DFT results

crystal & space group & case & method & remark & result & measured \\
\hline
copper & P6/mmm & - & DFT-PBEsol & - & V/N 12 Å3/atom & Cu (Fm-3m): volume = 11.81 Å³/atom (diffraction) \\
TaNbB3 & C2/m & 2/2 SL & r²SCAN-L & - & calculated band gap E_g 0.0 eV & - \\
Zr2TiSnS2Se6 & Cm & 2/2 SL & r²SCAN+D3(BJ) & - & formation energy from the elements -1.2 eV/atom & - \\
Ga2AlInSe2S2 & P3m1 & 1 + 1 superlattice & TPSS & - & directionally averaged hole effective mass (harmonic mean) 0.494 m_0 & - \\
PbAt2 & - & freestanding sheet, 180°-twisted bilayer, At-on-Pb stacking & HISS+SOC & - & E_vac − E_VBM 5.6 eV & - \\
MgCdZn2Se4 & Pmm2 & - & DFT-HSE06 & - & unit-cell edge length a 4.137 Å; b-axis lattice constant 4.139 Å; c-axis length 11.80 Å; mass density 4.792 g/cc; average nearest-neighbour interatomic distance 2.522 Å; average nearest-neighbor distance around Zn (CN = 4) 2.486 Å & - \\
NiPt2Zn & P4/mmm & - & PBEsol+DMFT & - & long-time d-shell moment in the paramagnet (maximum over sites) 0.383 μB; largest unscreened (instantaneous) d-shell local moment 1.037 μB; m*/m_band 1.714 & - \\
Hf2Ta2InGa & P2/c & 2/2 SL & DFT-r2SCAN & - & V/N 19 Å3/atom & - \\
InCu & P6_3/mmc & - & optPBE-vdW & - & density of states N(E) averaged over approximately E_F ± 0.4 eV 0.432 states/eV per atom & - \\
LaCoGeP & P4/nmm & - & DFT-PBEsol & - & density of states N(E) averaged over approximately E_F ± 0.4 eV 0.628 states/eV per atom & - \\
CrFeNi8 & P4/m & 1/1 SL & DFT-PBEsol & doubtful & formation energy from the elements 0.0 eV/atom & - \\
HfBiSb & P4/nmm & 1 + 1 superlattice & MS-B86bl & - & V/N 26 Å3/atom & - \\
LaYScGaC & Pmmm & 1/1 SL & DFT-HSE06 & - & density of states N(E) averaged over approximately E_F ± 0.4 eV 0.287 states/eV per atom & - \\
TaRu2In & Fm-3m & - & DFT-PBEsol & - & density of states N(E) averaged over approximately E_F ± 0.4 eV 0.271 states/eV per atom & - \\
Ga2TeSe & - & freestanding sheet, bilayer, one layer rotated by 180°, Se at the hollow site & r²SCAN+D3(BJ) & doubtful & E_vac − E_VBM 5.0 eV & - \\
AgPN2 & I-42d & - & DFT-HSE06 & doubtful: two programs disagree under PBEsol & formation energy from the elements -0.2 eV/atom & - \\